Calculated properties

Compound; Space group; System; Theory; Result; measured
γ-GeSe4Sr2; -; (001)-plane biaxial strain: -2.25%, cell clamped out of plane; DFT-r2SCAN; "lowest ω_opt(Γ) (< 0 if imaginary) 43.37 cm⁻¹; average electronic part of the relative permittivity 5.615; orientationally averaged refractive index in the long-wavelength limit 2.370"; -
Br4HgNa2; #65; -; BEEF-vdW; volume per atom 31 Å^3/atom; -
Cu2SSe2Sn; #36; -; r²SCAN0; theoretical band gap 1.3 eV; -
La2PdSi3; #25; (001) plane strained biaxially by +1%; DFT-HSE06; "average DOS within approximately ±0.2 eV of the Fermi level 0.269 states/eV per atom; ΔE vs. the undeformed cell 2.123 meV/atom; mean biaxial stress (tension positive) 1.613 GPa"; -
Au3Pt; #12; (001) plane strained biaxially by +2.4%; DFT-HSE06; lowest ω_opt(Γ) (< 0 if imaginary) 45.24 cm⁻¹; -
ordered Cs1.5Rb0.5Te; #115; -; DFT-r2SCAN; volume per atom 58 Å^3/atom; -
TiAl; Pnma; -; DFT-HSE06; volume per atom 16 Å^3/atom; -
MgSiP2; Cm; -; BEEF-vdW; theoretical band gap 0.4 eV; MgSiP2 (I-42d): band gap 2.2 eV
2H-S2W; -; strained +1.12% in shear between [11-20] and [0001]; HSE06+D3; theoretical band gap 1.7 eV; unstrained S2W (2H, P63/mmc): band gap 1.4 eV (bulk, indirect)
KS3Sn; #2; (001)-plane biaxial strain: -4.5%, cell clamped out of plane; WC; theoretical band gap 0.9 eV; -
Co2GdSi2; #139; -; PBEsol+U; "average DOS within approximately ±0.4 eV of the Fermi level 0.612 states/eV per atom; maximum local spin moment 6.930 μB"; -
full-Heusler AlCo2Fe; -; -; rMS-RPBEl; magnetization M 1.2 Bohr magnetons per atom; saturation moment per atom 1.35 μB (polycrystal, 4.2 K, SQUID magnetometry)